{"formula": "BaNi2Ge", "sg": "R-3m", "case": "Ag substitutional on Ni (Ag_{Ni}), 1 in 16", "xc": "r2SCAN+rVV10", "density of electronic states g(E) within roughly 0.4 eV on either side of the Fermi level [states/eV per atom]": 0.645}
{"formula": "lanthanum niobate (LaNbO4)", "sg": "P2/c", "xc": "HSEsol+SOC", "theoretical VBM–CBM gap [eV]": 4.95, "experimental value": "LaNbO4 (C2/c): optical gap 4.35 eV (from a fit that allows for excitons, at an unstated temperature, by diffuse reflectance, on a powder)"}
{"formula": "dihafnium silicide (Hf2Si)", "case": "(100)-cut slab, about 10 Å thick, with Ti for the outermost Hf", "xc": "DFT (PBEsol)", "work function φ [eV]": 3.19}
{"formula": "(11-20)-oriented HfZrAsP surface", "sg": "P-3m1", "case": "7.4 Å film", "xc": "rev-vdW-DF2", "remark": "doubtful: it includes the strain energy of another functional's geometry", "specific surface energy [J/m^2]": 1.91}